compound & space group & case & experiment & theory & local spin moment on Mn [μB] \\
\hline
Mn3Ta2O8 & I41/a & - & - & DFT (r2SCAN) & 4.21 \\
tephroite (manganese(II) orthosilicate) & - & - & ordered moment 4.33 μB (tephroite, single crystal, for Mn, 20 K, M2 site, antiferromagnetic component, in applied magnetic field, polarized neutron diffraction) & DFT (LDA) & 4.00 \\
cubic Ru$_{2}$MnGe & Fm$\bar{3}$m, cubic & - & ordered moment 3.8 μB (for Mn, neutron diffraction) & optB86b-vdW & 2.99 \\
Mn3B4 & Immm & - & ordered moment 2.92 μB (for Mn, the larger of two Mn sites' saturated moments, by neutron diffraction) & BEEF-vdW & 1.83 \\
trigonal Mn$_{4}$Nb$_{2}$O$_{9}$ & P$\bar{3}$c1, trigonal & - & ordered moment 5 μB (for Mn, approximate, neutron diffraction) & hybrid DFT (HSE06) & 4.22 \\
C14 ScMn2 & P63/mmc & - & - & DFT (PBEsol) & 0.55 \\
cubic perovskite potassium manganese trifluoride & Pm$\bar{3}$m, cubic & - & ordered moment 5 μB (perovskite, for Mn) & SCAN & 4.18 \\
tetragonal dimanganese antimonide & P4/nmm, tetragonal & - & ordered moment 3.87 μB (Cu2Sb type, for Mn, site M(II)) & AM05 & 2.29 \\
trigonal SrMn$_{2}$As$_{2}$ & P$\bar{3}$m1, trigonal & - & ordered moment 3.6 μB (trigonal CaAl2Si2-type, for Mn, neutron diffraction) & revPBE & 3.71 \\
Pd2MnSn & Fm-3m & - & ordered moment 4.2 μB (for Mn) & rev-vdW-DF2 & 3.90 \\
B20 manganese monosilicide & - & - & ordered moment 0.4 μB (cubic B20, for Mn, helimagnetic ordered state) & HSE06+D3 & 3.12 \\
BaMn2As2 & I4/mmm & on the r2SCAN structure & ordered moment 3.88 μB (tetragonal ThCr2Si2-type, for Mn, 10 K, neutron powder diffraction) & PBEsol with its own U and V & 4.27 \\